First-principles data

According to GLLB-SC, ScYC3N6 [Cm] (remark: doubtful) has a hole conductivity effective mass (directional harmonic mean) of 1.914 m0. According to N12-SX, TiTl2O3 [Pnma] (remark: doubtful: the cells may differ in a second way, such as a distortion that only some of them made, so their differences needn't come from the stated change) has a calculated band gap of 2.4 eV. According to PET-OMat-S (machine-learned potential), ZnHg3CdTe5 [R3m] has a Hill shear modulus of 15.13 GPa, an E_VRH of 39.45 GPa, a single-crystal elastic constant C11 of 56.70 GPa, a single-crystal elastic constant C12 of 22.12 GPa, a single-crystal elastic constant C13 of 20.09 GPa and a single-crystal elastic constant C33 of 63.59 GPa. According to HSE, SnAg2SbTe4 [P2/m] has a density of states within about 0.4 eV of the Fermi energy of 0.231 states/eV per atom. At the GGA-PBEsol level, neutral antisite Hf on the Ti sublattice (HfTi) in TiHfN2 [P63/mmc] (32 atoms per supercell, pure elements as reference) shows a ΔEf of 0.0 eV. At the DFT-LDA level, a (110) film of Sr4Ca3 (about 10 Å thick ({110} on the underlying cubic axes), with Ba for the outermost Ca) shows a density of states within about 0.2 eV of the Fermi energy of 1.366 states/eV per atom. According to HSE, PdZrSc2 [P4/mmm] has a density of states within about 0.2 eV of the Fermi energy of 0.884 states/eV per atom and a mean carrier speed at the Fermi energy of 3.455 10⁵ m/s. At the MS1 level, Co replacing Cu (CoCu) (site 1 of 2) in Cu4YBa2O8 [Cmmm] (dopant: Co, 25%) (remark: doubtful) shows a M_tot per cell of 1.755 Bohr magnetons and a largest local magnetic moment (spin contribution) of 1.465 Bohr magnetons. At the r²SCAN+D4 level, ZnCdSSe(100) [Pmn21] (6.1 Å thick film) shows a calculated band gap of 2.5 eV. In the lab, Cd0.5Zn0.5S0.5Se0.5 (wurtzite, P63mc) shows a band gap of 2.43 eV (film, 300 K, optical transmission). At the HSE level, CrV4 [R-3m] shows a calculated band gap of 0.0 eV. According to GGA-PBEsol, RhScLaSi2(100) [I-4m2] (8.3 Å thick film) has a density of states within about 0.2 eV of the Fermi energy of 0.734 states/eV per atom. At the r²SCAN level, Nb2Si(100) [I4/mcm] (6.1 Å thick film) shows a work function of 3.6 eV.